Task: estimate the PBEsol+D3(BJ) result for Sn3Si (P-4m2) (+1.6% uniaxial strain along [110], other dimensions held).
Answer: energy relative to the unstrained cell 1.846 meV/atom and uniaxial stress, positive in tension 1.236 GPa

Task: estimate the LDA result for hexagonal SiC (P6₃/mmc, #194).
Answer: density of states within about 0.2 eV of the Fermi level 0.116 states/eV per atom

Task: estimate the GW (G₀W₀@PBEsol) result for HfSiC2 (P63mc).
Answer: calculated band gap 1.46 eV

Task: estimate the CHGNet 0.3.0 (machine-learned potential) result for orthorhombic TiWO₄ (Cmmm, #65) (+1.2% biaxial strain in the (001) plane) (remark: doubtful: it relaxed to a cell whose proportions differ from the given one's by over 8%).
Answer: energy relative to the unstrained cell 0.601 meV/atom and mean in-plane stress, positive in tension 1.092 GPa

Task: estimate the SevenNet-0 (machine-learned potential) result for layered perovskite Sr₂MoO₄ (I4/mmm, #139).
Answer: lowest optical phonon at the zone centre (negative if imaginary) 71.42 cm⁻¹

Q: What does AM05 give for zincblende MgS?
A: The volume is 22.7 Å³ per atom.
In the lab, MgS (Fm-3m) shows a volume of 17.61 Å³/atom (diffraction).

Task: estimate the MACE-MPA-0 (machine-learned potential) result for VW4GeSi9 (I4mm).
Answer: formation energy -0.33 eV per atom

Task: estimate the PBEsol result for tetragonal NaMnAs (P4/nmm, #129) (+2.4% biaxial strain in the (110) plane).
Answer: lattice constant a 4.057 Å, lattice constant c 7.194 Å, density 4.289 g/cm³, mean distance to the nearest neighbour 2.668 Å, shortest distance from Na to its first shell of neighbours 3.017 Å and longest distance from Na to its first shell of neighbours 3.621 Å
In the lab, unstrained NaMnAs (Cu2Sb type, P4/nmm) shows a density of 4.09 g/cm³ (measured density). In the lab, unstrained NaMnAs (P4/nmm) shows a = 4.199 Å (powder, 14 K, neutron diffraction).

Q: What does PBE+D3(BJ) give for monoclinic ordered Zr₀.₅Ti₀.₅Se₂ (P2/m, #10)?
A: The shortest distance from Se to its first shell of neighbours is 2.570 Å and the longest distance from Se to its first shell of neighbours is 2.664 Å.

Task: estimate the PET-OMat-S (machine-learned potential) result for orthorhombic Hf₂ZrMoO₈ (Pmm2, #25).
Answer: shear modulus (Hill average) 88.68 GPa, Young's modulus (Hill average) 227.5 GPa, Poisson's ratio (Hill average) 0.283, longitudinal speed of sound in a polycrystal 5.897 km/s, transverse speed of sound in a polycrystal 3.245 km/s and elastic Debye temperature 483.5 K

Q: What does r²SCANh give for trigonal ordered Si₀.₅Ge₀.₂₅Sn₀.₂₅ (P3m1, #156) (-1% biaxial strain in the (0001) plane)?
A: The calculated smallest direct gap is 0.377 eV.

Task: estimate the r2SCAN result for W2Se3Te (P3m1) (remark: doubtful: it includes the strain energy of another functional's geometry).
Answer: formation energy -0.43 eV per atom

Task: estimate the PBE result for orthorhombic Ba₂TiPbO₆ (Amm2, #38) (-3% uniaxial strain along [100]).
Answer: calculated smallest direct gap 1.758 eV

Task: estimate the PBEsol result for MgPbAl4O8 (F-43m).
Answer: lowest optical phonon at the zone centre (negative if imaginary) 144.5 cm⁻¹, mean electronic relative permittivity 4.053, long-wavelength refractive index (mean over directions) 2.013 and birefringence (extraordinary less ordinary index) 0.000

Q: What does SCAN give for cubic IrIn₆Si₂O₈ (Fm3̄m, #225) (remark: doubtful: it includes the strain energy of another functional's geometry)?
A: The formation energy is -1.82 eV per atom.

Task: estimate the PBE result for tetragonal ScIn₂AlN₄ (P4̄2m, #111).
Answer: mean electron effective mass 0.22 electron masses